{"formula": "Hf3SiC", "sg": "Cmcm", "case": "biaxial ε_∥ = -0.8%, (001) plane", "xc": "r2SCAN", "N(E) within ~0.2 eV of E_F [states/eV per atom]": 0.477, "energy relative to the unstrained structure [meV atom⁻¹]": 2.227, "average of the two in-plane principal stresses (tension taken as positive) [GPa]": -2.714}
{"formula": "Fe7InAl4", "sg": "P-3m1", "xc": "MACE-MPA-0 (machine-learned potential)", "ΔE_f [eV/atom]": -0.1}
{"formula": "Pd6PbSb", "sg": "Cm", "xc": "PBEsol", "atomic volume [Å^3/atom]": 16}
{"formula": "Ag5F4I", "sg": "I4/m", "xc": "r2SCAN", "ΔE_f [eV/atom]": -1.0}
{"formula": "Ta5Rh", "sg": "Cmmm", "case": "ε = +3% along [100], all other strain components zero", "xc": "HSE03", "calculated band gap [eV]": 0.0}
{"formula": "Ti3Mo5", "sg": "Imm2", "xc": "r2SCAN", "atomic volume [Å^3/atom]": 16}
{"formula": "In8N3As4Sb", "sg": "P3m1", "xc": "MACE-MPA-0 (machine-learned potential)", "lowest optical-branch frequency at the BZ center (negative for an imaginary mode) [1/cm]": 17.87}
{"formula": "MgHgCdS3", "sg": "P3m1", "xc": "PBEsol", "ΔE_f [eV/atom]": -0.7}
{"formula": "Mg2Pt2ZnIn", "sg": "P-4m2", "xc": "MACE-MPA-0 (machine-learned potential)", "shear modulus (VRH average) [GPa]": 14.52, "VRH-averaged elastic modulus E [GPa]": 40.86, "C11 [GPa]": 98.44, "C12 [GPa]": 61.64, "C13 [GPa]": 60.33, "C33 [GPa]": 99.34}
{"formula": "KScIn2Br6", "sg": "R3", "case": "R3 order with 60% unlike pairs", "xc": "r2SCAN", "remark": "doubtful: a label or description may not fit the structure that was computed", "relative energy taking the R3 atomic ordering with 100% unlike-species pairs as zero [meV atom⁻¹]": 3.598}
{"formula": "NaPbMnH6", "sg": "F-43m", "xc": "WC", "atomic volume [Å^3/atom]": 10}
{"formula": "rhombohedral Cr2Se3", "sg": "R-3", "xc": "PBEsol", "magnetic moment per atom [μB per atom]": 1.2}
{"formula": "C10H8Cl2F2N2Pt", "sg": "P-1", "case": "at a pressure of 0.5 GPa", "measured": "C10H8Cl2F2N2Pt (P-1) at ambient pressure: volume 11.95 Å³/atom (150 K, diffraction)", "xc": "HSE06+D3(BJ)", "atomic volume [Å^3/atom]": 11}
{"formula": "Na3RuF7", "sg": "Cm", "case": "in the Ag3RuF7 lattice", "xc": "TASK", "magnetic moment per atom [μB per atom]": 0.2}
{"formula": "spinel Mg2GeO4", "case": "at a pressure of 2.5 GPa", "xc": "r²SCAN+D3(BJ)", "direction-averaged hole mass m_h (harmonic mean) [m_e]": 0.952}
{"formula": "UNiGa", "sg": "P-62m", "measured": "saturation moment per atom 0.433 μB (single crystal, along c)", "xc": "HSE06", "remark": "doubtful: it relaxed to a cell whose proportions differ from the given one's by over 8%", "magnetic moment per atom [μB per atom]": 0.7}
{"formula": "W3Sn", "sg": "Pm-3n", "xc": "PBEsol", "calculated band gap [eV]": 0.0}
{"formula": "ZrSnS4", "sg": "P-4m2", "xc": "PBEsol", "calculated smallest valence-to-conduction band gap at the same k-point [eV]": 0.858}
{"formula": "C16H10CdN4O2", "sg": "P-1", "xc": "HSE06+D3", "ρ [g/cm³]": 1.972, "average nearest-neighbor distance [angstrom]": 1.204, "cell length a [angstrom]": 3.890, "length of lattice vector b [angstrom]": 8.602, "lattice parameter c [angstrom]": 10.64, "⟨d⟩ from the Cd site to its 2 NNs [angstrom]": 2.232}
{"formula": "Be4ZnSe5", "sg": "I-4m2", "xc": "mBEEF", "direction-averaged hole mass m_h (harmonic mean) [m_e]": 0.441}
{"formula": "B2 CoGa", "case": "biaxial ε_∥ = -1.5%, (111) plane", "measured": "unstrained CoGa (Pm-3m): volume 11.98 Å³/atom (diffraction)", "xc": "AM05", "atomic volume [Å^3/atom]": 11}
{"formula": "GeSi5", "sg": "P-3m1", "xc": "WC", "atomic volume [Å^3/atom]": 21}
{"formula": "BaVAs2O8", "sg": "C2/m", "measured": "BaVAs2O8 (P21/c): volume 13.99 Å³/atom (diffraction)", "xc": "PBEsol", "atomic volume [Å^3/atom]": 14}
{"formula": "V2CS", "sg": "P63/mmc", "xc": "HSE06", "N(E) within ~0.2 eV of E_F [states/eV per atom]": 0.151, "shear modulus (VRH average) [GPa]": 84.71, "VRH-averaged elastic modulus E [GPa]": 224.6, "C11 [GPa]": 307.5, "C12 [GPa]": 222.1, "C13 [GPa]": 123.4}
{"formula": "Pb4Al6O12Te", "sg": "I-43m", "xc": "PBEsol0", "calculated band gap [eV]": 3.8}
{"formula": "Au2ZnSiS4", "sg": "Pc", "xc": "PBEsol", "direction-averaged hole mass m_h (harmonic mean) [m_e]": 0.765}
{"formula": "NiCo2Sn2", "sg": "Pmma", "xc": "PET-OMat-S (machine-learned potential)", "lowest optical-branch frequency at the BZ center (negative for an imaginary mode) [1/cm]": 85.85}
{"formula": "Cu2CdSnTe4", "sg": "P1", "xc": "PET-OMAD-S (machine-learned potential)", "ΔE_f [eV/atom]": -0.1}
{"formula": "CdS", "sg": "Cmcm", "measured": "CdS (α (hexagonal), P63mc): formation enthalpy -162 kJ/mol (298 K)", "xc": "r2SCAN", "remark": "doubtful: it includes the strain energy of another functional's geometry", "ΔE_f [eV/atom]": -0.6}
{"formula": "Ba3ZrTi2O9", "sg": "Pmm2", "xc": "HSE06", "calculated smallest valence-to-conduction band gap at the same k-point [eV]": 4.008}
{"formula": "Ti2NbGa2", "sg": "P4/mbm", "xc": "PBEsol", "lowest optical-branch frequency at the BZ center (negative for an imaginary mode) [1/cm]": 107.7}
{"formula": "Al6N5As", "sg": "R3", "xc": "optB88-vdW", "m_e* [m_e]": 0.26}